* Al2Cu (P-3m1): DFT-PBE density of states within about 0.2 eV of the Fermi level 0.270 states/eV per atom, mean Fermi velocity 9.386 10⁵ m/s
* alpha-MoB2 (P6/mmm), at 15 GPa: DFT-PBEsol density of states within about 0.2 eV of the Fermi level 0.459 states/eV per atom, mean Fermi velocity 6.850 10⁵ m/s, shear modulus (Hill average) 192.1 GPa, Young's modulus (Hill average) 493.1 GPa, elastic constant C11 696.7 GPa, elastic constant C12 178.7 GPa; vs experiment: MoB2 (phase not stated) at ambient pressure: Young's modulus 569 GPa
* omega-phase Ti, biaxial ε_∥ = -1.5%, (0001) plane: DFT-PBE density of states within about 0.2 eV of the Fermi level 0.952 states/eV per atom, mean Fermi velocity 2.549 10⁵ m/s
* ZrS (P4/nmm): DFT-PBEsol density of states within about 0.2 eV of the Fermi level 0.662 states/eV per atom, Drude plasma energy (mean over directions) 6.230 eV, Drude plasma energy (in the basal plane) 7.237 eV, Drude plasma energy (along c) 3.418 eV, resistivity times mean free path, ρλ (mean over directions) 8.606 10⁻¹⁶ Ω m², resistivity times mean free path, ρλ (in the basal plane) 6.686 10⁻¹⁶ Ω m²
* hexagonal LaGe2 (P6/mmm): DFT (LDA) density of states within about 0.2 eV of the Fermi level 0.701 states/eV per atom, mean Fermi velocity 5.388 10⁵ m/s
* orthorhombic SnCa (Cmcm), with the lattice vectors of BaSn: DFT (LDA) density of states within about 0.2 eV of the Fermi level 0.509 states/eV per atom, mean Fermi velocity 4.111 10⁵ m/s
* hcp Re: DFT (LDA) density of states within about 0.2 eV of the Fermi level 0.775 states/eV per atom, mean Fermi velocity 5.276 10⁵ m/s
* tetragonal Ru2YSi2 (I4/mmm): DFT-PBE density of states within about 0.2 eV of the Fermi level 0.513 states/eV per atom
* B19 PtMo: DFT-PBEsol density of states within about 0.2 eV of the Fermi level 0.710 states/eV per atom, mean Fermi velocity 3.777 10⁵ m/s, Drude plasma energy (mean over directions) 5.101 eV, resistivity times mean free path, ρλ (mean over directions) 9.104 10⁻¹⁶ Ω m²
* tetragonal W2Mo (I4/mmm), with the lattice vectors of NbW2: DFT-PBEsol density of states within about 0.2 eV of the Fermi level 0.519 states/eV per atom, mean Fermi velocity 7.051 10⁵ m/s, shear modulus (Hill average) 129.2 GPa, Young's modulus (Hill average) 333.0 GPa, elastic constant C11 463.7 GPa, elastic constant C12 164.9 GPa
* AlB2-type TiB2: DFT-r2SCAN density of states within about 0.2 eV of the Fermi level 0.129 states/eV per atom, Drude plasma energy (mean over directions) 3.700 eV, Drude plasma energy (in the basal plane) 3.790 eV, Drude plasma energy (along c) 3.514 eV, resistivity times mean free path, ρλ (mean over directions) 22.92 10⁻¹⁶ Ω m², resistivity times mean free path, ρλ (in the basal plane) 21.09 10⁻¹⁶ Ω m²
* orthorhombic TiNb2C3 (Immm): DFT-r2SCAN density of states within about 0.2 eV of the Fermi level 0.310 states/eV per atom
* AlNb2C MAX phase (P6_3/mmc), at 2 gigapascals: DFT-PBEsol density of states within about 0.2 eV of the Fermi level 0.390 states/eV per atom
* δ-Al3Ni2 (P-3m1): DFT-r2SCAN density of states within about 0.2 eV of the Fermi level 0.236 states/eV per atom, Drude plasma energy (mean over directions) 5.376 eV, Drude plasma energy (in the basal plane) 5.774 eV, Drude plasma energy (along c) 4.475 eV, resistivity times mean free path, ρλ (mean over directions) 14.30 10⁻¹⁶ Ω m², resistivity times mean free path, ρλ (in the basal plane) 12.35 10⁻¹⁶ Ω m²
* hexagonal AlMoNbC (P-6m2): DFT-PBE density of states within about 0.2 eV of the Fermi level 0.439 states/eV per atom
* rhombohedral TiZrSi (R3m): DFT-r2SCAN density of states within about 0.2 eV of the Fermi level 0.442 states/eV per atom, mean Fermi velocity 2.532 10⁵ m/s
* NiAs-type VP: DFT-PBE density of states within about 0.2 eV of the Fermi level 0.647 states/eV per atom
* orthorhombic Mo2TiNb (Cmmm): DFT-PBE density of states within about 0.2 eV of the Fermi level 1.089 states/eV per atom, mean Fermi velocity 3.800 10⁵ m/s
* bcc Rb, at 3 gigapascals: PBE+SOC density of states within about 0.2 eV of the Fermi level 0.927 states/eV per atom, mean Fermi velocity 5.963 10⁵ m/s
* NiAs-type PdSb: DFT-PBE (remark: doubtful) density of states within about 0.2 eV of the Fermi level 0.477 states/eV per atom, mean Fermi velocity 7.558 10⁵ m/s
* Al (Fm-3m): DFT-r2SCAN density of states within about 0.2 eV of the Fermi level 0.367 states/eV per atom, mean Fermi velocity 14.91 10⁵ m/s, elastic constant C11 139.7 GPa, elastic constant C12 69.03 GPa, elastic constant C44 44.31 GPa, Drude plasma energy (mean over directions) 12.40 eV; vs experiment: C11 106.8 GPa (single crystal, 300 K), C12 62.2 GPa (single crystal, 293 K, isothermal), C44 28 GPa (fcc), plasma energy 14.75 eV (fcc, optical)
* hcp Hf (P63/mmc), +1.5% shear strain between [0001] and [11-20]: DFT-PBEsol density of states within about 0.2 eV of the Fermi level 0.800 states/eV per atom, Drude plasma energy (mean over directions) 4.246 eV, resistivity times mean free path, ρλ (mean over directions) 13.36 10⁻¹⁶ Ω m², energy relative to the unstrained cell 0.720 meV/atom, shear stress 0.730 GPa
* trigonal Al2MoZr3N2 (P3m1), with the lattice vectors of Ti3MoAl2N2: DFT-PBEsol density of states within about 0.2 eV of the Fermi level 0.339 states/eV per atom
* GaTi2C MAX phase (P6_3/mmc): DFT-PBE density of states within about 0.2 eV of the Fermi level 0.345 states/eV per atom
* body-centered cubic Ta, biaxial ε_∥ = +1%, (001) plane: DFT-PBE density of states within about 0.2 eV of the Fermi level 1.370 states/eV per atom, mean Fermi velocity 5.774 10⁵ m/s, Drude plasma energy (mean over directions) 8.593 eV, Drude plasma energy (in the basal plane) 8.506 eV, Drude plasma energy (along c) 8.765 eV, resistivity times mean free path, ρλ (mean over directions) 4.347 10⁻¹⁶ Ω m²; vs experiment: unstrained Ta (Im-3m): plasma energy 6.2 eV, plasma energy 7.2 eV (295 K, Drude fit)
* hexagonal MgB2: RPBE density of states within about 0.2 eV of the Fermi level 0.238 states/eV per atom, mean Fermi velocity 8.237 10⁵ m/s
* trigonal Sn2InPd2Au (P-3m1): DFT-PBEsol density of states within about 0.2 eV of the Fermi level 0.372 states/eV per atom, Drude plasma energy (mean over directions) 6.744 eV, Drude plasma energy (in the basal plane) 6.849 eV, Drude plasma energy (along c) 6.528 eV, resistivity times mean free path, ρλ (mean over directions) 10.28 10⁻¹⁶ Ω m², resistivity times mean free path, ρλ (in the basal plane) 10.05 10⁻¹⁶ Ω m²
* trigonal AgTi (P-3m1): PW91 density of states within about 0.2 eV of the Fermi level 0.903 states/eV per atom, mean Fermi velocity 2.390 10⁵ m/s
* rhombohedral NiLaO3: DFT-PBEsol density of states within about 0.2 eV of the Fermi level 0.358 states/eV per atom, spin polarisation near the Fermi level -23.74 %, largest spin moment on one atom 0.189 μB
* tetragonal CaGe2 (I4/mmm): DFT-r2SCAN density of states within about 0.2 eV of the Fermi level 0.447 states/eV per atom, mean Fermi velocity 5.898 10⁵ m/s
* rhombohedral SnMgO2 (R3m), with the lattice vectors of MgZnO2: DFT-r2SCAN density of states within about 0.2 eV of the Fermi level 0.149 states/eV per atom
* TiWAl2 (P4/mmm), on the lattice of TiCuAl2: DFT-PBEsol density of states within about 0.2 eV of the Fermi level 0.891 states/eV per atom, Drude plasma energy (mean over directions) 5.441 eV, Drude plasma energy (in the basal plane) 5.262 eV, Drude plasma energy (along c) 5.780 eV, resistivity times mean free path, ρλ (mean over directions) 8.236 10⁻¹⁶ Ω m², resistivity times mean free path, ρλ (in the basal plane) 8.174 10⁻¹⁶ Ω m²